Simulation summary

Formula & Symmetry & System & Functional & Result & observed \\
\hline
hawleyite (CdS) & - & -0.75% uniaxial strain along [111] & DD-r²SCANH & calculated minimum direct band gap 2.415 eV & unstrained CdS (F-43m): band gap = 2.5 eV \\
tetragonal Ca$_{4}$GeS$_{5}$ & I4 & - & HISS+SOC & calculated minimum direct band gap 3.696 eV; m$_{h}$* (harmonic average over directions) 0.746 mₑ & - \\
trigonal SSe$_{2}$Sr$_{3}$ & P$\bar{3}$m1 & - & vdW-DF3-opt2 & calculated minimum direct band gap 2.675 eV & - \\
monoclinic As$_{3}$Ga$_{2}$In & C2/m & - & HISS & calculated minimum direct band gap 1.177 eV & - \\
monoclinic Be$_{2}$MgS$_{2}$Se & Cc & +2.4% uniaxial strain along [001] & HSE06 hybrid DFT & calculated minimum direct band gap 4.006 eV; E(ε) − E(0) 3.265 meV atom⁻¹; uniaxial stress (+ tensile, − compressive) 2.463 GPa & - \\
BaSbO3 & R-3 & -2.25% biaxial strain in the (11-20) plane & evGW@r²SCAN & calculated minimum direct band gap 3.154 eV & unstrained BaSbO3 (breathing-distorted cubic perovskite, Fm-3m): smallest direct gap = 2.54 eV (powder, 300 K, diffuse reflectance spectroscopy) \\
LiCa2SbO & P4/mmm & - & HSE06 hybrid DFT & calculated minimum direct band gap 0.968 eV & - \\
orthorhombic Al$_{2}$AsIn$_{2}$PSb$_{2}$ & Fmm2 & - & GGA-PBEsol & calculated minimum direct band gap 0.253 eV & - \\
tetragonal NbS$_{4}$Y & I4$_{1}$/a & - & HSE06 hybrid DFT & calculated minimum direct band gap 1.707 eV & - \\
orthorhombic B$_{2}$NP & Pmc2$_{1}$ & -3.6% biaxial strain in the (100) plane, other dimensions held & DD-r²SCANH & calculated minimum direct band gap 1.373 eV & - \\
rhombohedral O$_{3}$PbZr & R$\bar{3}$ & - & DD-RSH-CAM & calculated minimum direct band gap 5.622 eV & - \\
orthorhombic AgAlO$_{2}$ & Pna2$_{1}$ & -2.4% biaxial strain in the (001) plane & vdW-DF3-opt1 & calculated minimum direct band gap 1.012 eV & - \\